r²SCAN predicts that SrErAgSi₃ (Fmmm) (remark: 4f moments left out) has a net magnetic moment of 0.0 μB per atom.
r2SCAN+rVV10 gives Mg3BiAs2P (P63/mmc) a formation energy of -0.5 eV per atom.
r2SCAN+U gives Fe₃InO₆ (Cm) a net magnetic moment of 0.0 μB per atom.
r²SCAN predicts that Ca₃Ag₄Si₃ (Pmc2₁) has a density of 4.90 g/cm³, an energy above competing phases of 25 meV/atom, a cohesive energy of 3.55 eV/atom and a states at Fermi level of 0.25 per eV per atom.
PET-MAD, harmonic, on a structure that the potential relaxed and DFT didn't gives InNbO3 (Pca21) a lowest optical phonon at Γ (negative if imaginary) by a learned potential of 53 cm⁻¹, a highest phonon at Γ without the LO shift by a learned potential of 781 cm⁻¹, a lowest phonon among the waves that double the cell (negative if imaginary) by a learned potential of 14 cm⁻¹, a most imaginary phonon (negative, or 0 if there is none) by a learned potential of 0 cm⁻¹, a top of the phonon spectrum by a learned potential of 790 cm⁻¹ and a mean phonon frequency by a learned potential of 300 cm⁻¹.
r2SCAN+rVV10 predicts that In₂GeSe₅ (Cmce) has a density of 5.14 g/cm³, an energy above competing phases of 7 meV/atom and a cohesive energy of 3.39 eV/atom.
r²SCAN gives In2Ge3N4 (P-3m1) a volume of 15 Å³ per atom.
r²SCAN gives VCu₂Zn (Pmma) a formation energy of 0.0 eV per atom.
r²SCAN gives Mg3RuO5 (P-1) a net magnetic moment of 0.0 μB per atom.
r2SCAN+U predicts that NiGaF₅ (I-42d) has a computed least direct gap of 5.15 eV.
r²SCAN predicts that Al2RuO5 (C2/c) has a formation energy of -2.4 eV per atom.
r²SCAN predicts that SrCrTiO6 (P-1) has a formation energy of -2.7 eV per atom.
r2SCAN+rVV10 predicts that SiTeO5 (P-3c1) has a volume of 13 Å³ per atom.
a learned potential, on a structure that the potential relaxed and DFT didn't gives NiPd₇B (Pmma) a volume by a learned potential, on a structure that it relaxed and DFT didn't of 13.48 Å³ per atom, a formation energy by a learned potential, on a structure that it relaxed and DFT didn't of -0.134 eV per atom and an energy above rivals by a learned potential, on a structure that it relaxed and DFT didn't of 31 meV per atom.
r2SCAN+U predicts that GaAlVO4 (Imma) has a net magnetic moment of 0.0 μB per atom.
r²SCAN predicts that Cs5CBr4 (P-1) has a bulk modulus of 13 GPa.
r2SCAN+U, by a search for non-collinear orders gives Cu8W3MoTc4O24 (R-3) a net moment with spins free to turn of 0.00 μB per formula unit.
r²SCAN predicts that Ti₆Ge (C2/m) has a density of 5.09 g/cm³, an energy above competing phases of 85 meV/atom, a cohesive energy of 4.77 eV/atom and a states at Fermi level of 1.02 per eV per atom.
In the lab, SrRuO3 (Pnma) shows a shear modulus of 60.1 GPa (sound velocities) and a Young's modulus of 161 GPa (sound velocities). r²SCAN predicts that orthorhombic monostrontium ruthenate has a shear modulus of 78 GPa and a Young's modulus of 205 GPa.
r2SCAN+U predicts that ZnCoO₂ (I-42d) has a shear modulus of 39 GPa and a Young's modulus of 108 GPa.
r²SCAN gives Mn₃Co₄Ga (I4/mmm) a density of 8.54 g/cm³, an energy above competing phases of 46 meV/atom, a cohesive energy of 4.09 eV/atom and a states at Fermi level of 0.62 per eV per atom.
r²SCAN predicts that BaAu₂(AsO₄)₂ (P-1) has a formation energy of -1.3 eV per atom.
Measurements on YP (NaCl type, Fm-3m) find a formation enthalpy of -73.7 kcal/mol. r2SCAN+rVV10 gives yttrium(III) phosphide (YP) (P-6m2) a formation energy of -1.5 eV per atom.
r²SCAN gives Ti₂Mn₃Al (Cmcm) (remark: the magnetic order is undecided) a largest atomic moment of 2.99 μB, a magnetisation of 0.15 T and a size of the spin polarisation at Fermi level of 1 %.